Q: What does r2SCAN+SOC give for Ti2CuAl3 in Cmmm?
A: The volume is 15 Å³ per atom.

Q: What does OFR2 give for NaMoCl6 in R-3 (+3% uniaxial strain along [0001])?
A: The volume is 24 Å³ per atom.

Q: What does GGA-PBEsol give for GeSnO4 in P2/c?
A: The volume is 11 Å³ per atom.

Task: estimate the PET-MAD-S 1.6 (machine-learned potential) result for Al2Se3 in Cc (biaxially strained by +2% in the (001) plane).
Answer: volume 26 Å³ per atom
Experimentally, unstrained Al2Se3 (Cc) has a volume of 24.63 Å³/atom (diffraction).

Q: What does r²SCAN give for CuAg2SnSe4 in I-4?
A: The volume is 25 Å³ per atom.

Task: estimate the PET-MAD-S 1.6 (machine-learned potential) result for CV2 in P-3m1 (+1.2% [11-20] uniaxial strain).
Answer: volume 11 Å³ per atom
Experimentally, unstrained CV2 (Pbcn) has a volume of 10.99 Å³/atom (diffraction).

Task: estimate the SevenNet-0 (machine-learned potential) result for InSbO3 in R3m (at 3 GPa).
Answer: volume 16 Å³ per atom

Q: What does r2SCAN+rVV10 give for Zr4Sc2C3 in C2/m?
A: The volume is 17 Å³ per atom.

Q: What does PET-OMAD-S+D3(BJ) (machine-learned potential) give for AlSb in Pa-3?
A: The volume is 25 Å³ per atom.
In experiments on AlSb (F-43m), the volume is 28.86 Å³/atom (diffraction).

Task: estimate the GGA-PBEsol result for ZrNb3Pd4Ga4 in Cm.
Answer: volume 16 Å³ per atom

Task: estimate the SevenNet-l3i5+D3(BJ) (machine-learned potential) result for Cs2Rb2Li2BiSb in Pm (remark: doubtful: it relaxed to a cell whose proportions differ from the given one's by over 8%).
Answer: volume 40 Å³ per atom

Q: What does BEEF-vdW give for CsHS in P21/m?
A: The volume is 33 Å³ per atom.

Q: What does BEEF-vdW give for Ga7Sn3 in C2/m?
A: The volume is 23 Å³ per atom.

Task: estimate the PET-MAD-S 1.6+D3(BJ) (machine-learned potential) result for GaBNP in Pmc21 (-3.6% [100] uniaxial strain).
Answer: volume 11 Å³ per atom

Q: What does r2SCAN+SOC give for MgHgTe2 in Pmn21 (at a pressure of 3 GPa)?
A: The volume is 32 Å³ per atom.

Task: estimate the HSE06 result for BaCaCu4Si4 in Cmmm.
Answer: volume 18 Å³ per atom

Q: What does LDA give for Pd2CuSn4 in R-3m (biaxially strained by +1.6% in the (10-10) plane)?
A: The volume is 20 Å³ per atom.

Q: What does HSE06 give for MoP2 in Cmc21 (-1% [100] uniaxial strain)?
A: The volume is 14 Å³ per atom.

Q: What does rev-vdW-DF2 give for TaCoIr2 in I-4m2?
A: The volume is 14 Å³ per atom.

Q: What does CHGNet 0.3.0 (machine-learned potential) give for ZrGeO4 in I41/a (biaxially strained by +1.5% in the (001) plane)?
A: The volume is 11 Å³ per atom.
Measurements on unstrained ZrGeO4 (I41/a) find a volume of 10.41 Å³/atom (diffraction).

Q: What does PET-OMat-S (machine-learned potential) give for K2NiF4-type Ca2SiO4?
A: The volume is 11 Å³ per atom.
In the lab, Ca2SiO4 (P21/c) shows a volume of 12.36 Å³/atom (diffraction).

Task: estimate the r2SCAN+rVV10 result for Hf2GeS4Se2 in Cm (-0.5% uniaxial strain along [010]).
Answer: volume 23 Å³ per atom

Task: estimate the GGA-PBEsol result for CoAgCu3 in R3m.
Answer: volume 12 Å³ per atom

Q: What does r2SCAN+D3(BJ) give for InGaO3 in Cmc21?
A: The volume is 12 Å³ per atom.
Experiment gives InGaO3 (P63/mmc) a volume of 11.42 Å³/atom (diffraction).

Q: What does LDA give for In4P3Sb in Amm2?
A: The volume is 27 Å³ per atom.

Q: What does MACE-MPA-0 (machine-learned potential) give for Cr3WSb8 in P422?
A: The volume is 21 Å³ per atom.

Q: What does HSE06+D3(BJ) give for AuSeH in P-1?
A: The volume is 20 Å³ per atom.

Task: estimate the optB88-vdW result for BaPtInSn2 in Imm2.
Answer: volume 29 Å³ per atom

Q: What does r2SCAN+D3(BJ)-ATM give for Y3Zn2CdIn6 in C2/m (-1% uniaxial strain along [010])?
A: The volume is 22 Å³ per atom.

Q: What does HSEsol give for LaIrZn in P-6m2 (+1.6% [1-100] uniaxial strain)?
A: The volume is 21 Å³ per atom.

Task: estimate the vdW-DF2 result for LaCuOS in Cmme.
Answer: volume 20 Å³ per atom
When LaCuOS (P4/nmm) is measured, the volume is 17.00 Å³/atom (diffraction).

Q: What does HSEsol give for Ru6Zn4SiGe in C2/m?
A: The volume is 13 Å³ per atom.